Simulation summary

Formula & Symmetry & Case & Theory & Remark & Result & measured \\
\hline
Ba2SnWO6 & R-3 & (11-20) surface & r2SCAN meta-GGA & - & VBM depth below vacuum 5.39 eV & - \\
ScSbSe3 & P63/m & - & HSE06 hybrid DFT & - & calculated band gap 1.64 eV & - \\
TiAg7Cd3Al3B4 & P3m1 & spin-orbit: if heavy & phonons alone in r2SCAN, at 300 K & - & intrinsic (phonon-limited) resistivity ρ_e-ph at T = 300 K (r²SCAN plus SOC correction, if any) 16.16 uOhm cm; electronic mean free path ℓ at T = 300 K from r²SCAN, with any spin–orbit coupling correction included 12.2 nm & - \\
LiAg2Sb & Cmcm & - & r2SCAN meta-GGA & - & rms electron velocity at the Fermi level 7.76 10⁵ m/s; plasma frequency along the a axis 3.50 eV; ω_p (E ∥ b) 4.33 eV; ħω_p,c 4.63 eV & - \\
Cu2CdSiTeS3 & Cm & - & r2SCAN's bands fitted to HSE06's (with spin-orbit coupling) & - & electronic band gap used (HSE06 hybrid functional, spin-orbit effects included) 1.72 eV & - \\
Heusler Ru2VGa & - & spin-orbit: if heavy & isotropic Eliashberg theory in r2SCAN & - & isotropic Eliashberg T_c (r2SCAN, SOC-corrected where applicable) 0.0 K & - \\
KZr5N6 & P-3m1 & - & DFT (PBEsol) & - & phonon-limited resistivity along the most conductive direction at 300 K 32.60 uOhm cm; maximum-to-minimum directional resistivity ratio 57.16; phonon contribution to the electrical resistivity at 77 K (Ziman formula) 4.40 uOhm cm; temperature coefficient of the phonon-limited resistivity at 300 K 0.429 % per K; Drude scattering time τ at 300 K 5.4 fs; ħω_p (PBEsol) 4.34 eV & - \\
Sc5O6 & C2/m & - & r2SCAN meta-GGA & - & lowest plasma energy ħω_p over all polarisations 4.08 eV; plasma frequency anisotropy ω_p,mid/ω_p,max along the principal axes 0.89; integrated solar absorptance A_sol of an optically flat surface 32 %; daylight transmittance at a film thickness of 10 nm 81 %; LSPR quality factor −ε′/ε″ (λ = 633 nm) 2.36; reflectance at 633 nm 75 % & - \\
Zn2AuInTe4 & I-42m & temperature: 600, bands: hse06, doping: 19 & Boltzmann transport at a constant relaxation time (r2SCAN's bands fitted to HSE06's, with spin-orbit coupling) & - & Seebeck coefficient at 600 K and an electron concentration of 10¹⁹ cm⁻³ in the constant relaxation time approximation -105 μV/K; conductivity effective mass m*_c for 10¹⁹ cm⁻³ n-type doping at 600 K 0.11 m₀; n-type complexity factor N_v*K* at 600 K and n = 10¹⁹ cm⁻³ 0.7; (S²σ)_max for electron doping (CRTA, τ = 10 fs, T = 600 K) 2.8 μW/(cm K²); maximum n-type power factor along the best axis at 600 K (τ = 10 fs) 2.9 μW/(cm K²); ratio of the maximum n-type power factor along the best axis to the worst-axis power factor at the same carrier concentration and 600 K 1.1 & - \\
HfNb2S9 & P21/m & - & rVV10 & - & net magnetization 0.00 Bohr magnetons per atom & - \\
2H-barium nickel trioxide & - & temperature: 300 & r2SCAN+U+rVV10 & - & lattice thermal conductivity along the most conductive direction at 300 K (BTE, r2SCAN+U) 43.83 W/m-K; average κ_L at 300 K without isotope scattering (r2SCAN+U, phonon BTE) 17.53 W/m-K; four-phonon contribution to the total scattering rate of heat-carrying phonons at 300 K (BTE, r2SCAN+U) 16.6 %; phonon mean free path at 50% cumulative lattice thermal conductivity at 300 K (BTE, r2SCAN+U) 19.6 nm; lattice thermal conductivity along the a axis at 300 K from the Boltzmann transport equation with r2SCAN+U 2.87 W/m-K; r2SCAN+U phonon thermal conductivity in the b direction at 300 K from the Boltzmann transport equation 2.87 W/m-K & - \\
L10 CoNi & - & - & r2SCAN meta-GGA & - & crystal density 9.19 g/cm³; decomposition energy (negative if stable) 12 meV atom⁻¹; E_coh per atom 4.70 eV/atom; total DOS at the Fermi energy 0.62 per eV per atom & - \\
wurtzite gallium(III) antimonide & - & (10-10) surface & r2SCAN meta-GGA & - & VBM depth below vacuum 4.64 eV & GaSb (F-43m): ionisation energy = 4.76 eV \\
ZrTe2Se & P21/m & (10-1) surface & r2SCAN+D4 & - & surface formation energy 0.16 J m-2 & - \\
CsNiO2 & P-1 & - & r2SCAN+U & - & incompressibility 51 GPa & - \\
nickel(II) metavanadate & P21/c & (110) surface & r2SCAN+U & - & surface formation energy 0.66 J m-2 & - \\
Cu4S5 & R3m & - & r2SCAN+rVV10 & - & transport spin polarization (negative if minority spins dominate) 0.00 %; rms electron velocity at the Fermi level 4.74 10⁵ m/s; smallest unscreened plasma frequency for any polarisation direction 1.56 eV; ρλ figure of merit 19.7 10⁻¹⁶ Ω m²; ρλ along the best axis 14.1 10⁻¹⁶ Ω m²; resistivity scaling figure of merit ρ_0 × λ (worst axis) 94.9 10⁻¹⁶ Ω m² & - \\
LiScTi2O6 & Pmc21 & - & r2SCAN meta-GGA & - & enthalpy of formation -3.33 eV/atom & - \\
In2TiS5 & P-1 & (011) surface & r2SCAN+rVV10 & perhaps lowered by a distortion & surface formation energy 0.46 J m-2 & - \\
Cs2CuNbTe4 & Fddd & - & HSE06 hybrid DFT & - & calculated E_g^dir 1.83 eV; calculated band gap with SOC 1.40 eV & - \\
TlGaSi7Te12 & P1 & - & HSE06 hybrid DFT & - & net magnetization 0.00 Bohr magnetons per atom & - \\
Ba8In8O19 & Cm & (010) surface & r2SCAN meta-GGA & - & surface formation energy 0.93 J m-2 & - \\
AlHf7N8 & P3m1 & - & r2SCAN meta-GGA & - & net magnetization 0.00 Bohr magnetons per atom & - \\
Tl2RuO4 & Pnma & - & r2SCAN+U & - & enthalpy of formation -0.80 eV/atom & - \\
Rb2LiSbF6 & Fm-3m & - & r2SCAN, calibrated & - & isomer shift δ(¹²¹Sb) -12.44 mm/s & - \\
molybdenum(IV) oxide & I41/a & - & r2SCAN meta-GGA & - & plasma frequency anisotropy ω_p,mid/ω_p,max along the principal axes 1; integrated solar absorptance A_sol of an optically flat surface 58 %; daylight transmittance at a film thickness of 200 nm 1 %; LSPR quality factor −ε′/ε″ (λ = 555 nm) 0.00; reflectance at 555 nm 20 %; polarised reflectance contrast ΔR at 555 nm 2 points & - \\
Cu2ZnSiTeS3 & Cm & (010) surface & r2SCAN meta-GGA & - & surface formation energy 0.48 J m-2 & - \\
vanadium disilicide & P6222 & - & a learned potential, at 300 K with vibrations, on a structure that the potential relaxed and DFT didn't & - & finite-temperature volume V at 300 K (MLIP, vibrations included) 12.75 Å^3/atom & volume = 12.82 Å³/atom (diffraction) \\
AlCrP2O2N4 & Pmc21 & temperature: 300, grain: 20 & r2SCAN meta-GGA & without scattering by spins & largest principal value of the r2SCAN BTE lattice thermal conductivity tensor at 300 K 87.28 W/m-K; average lattice thermal conductivity κ_L at 300 K without isotope scattering (Boltzmann transport equation, r2SCAN) 59.06 W/m-K; lattice thermal conductivity along the a axis at 300 K from the Boltzmann transport equation with r2SCAN 87.28 W/m-K; κ_ph(300 K) parallel to b from the Peierls–Boltzmann equation at the r²SCAN level 32.43 W/m-K; lattice thermal conductivity along the c axis at 300 K (BTE, r2SCAN) 55.73 W/m-K & - \\
Mg4Ni6Ge2AsO16 & R-3m & - & r2SCAN+U & the magnetic order is undecided & net magnetization 0.39 Bohr magnetons per atom & - \\
HgZnSi2As4 & P2221 & - & HSEsol & - & calculated E_g^dir 1.37 eV; calculated band gap with SOC 1.29 eV; crystal density 5.81 g/cm³; decomposition energy (negative if stable) 10 meV atom⁻¹ & - \\
MgSb2 & Pna21 & - & r2SCAN+rVV10 & - & cell volume per atom 35.6 Å^3/atom & - \\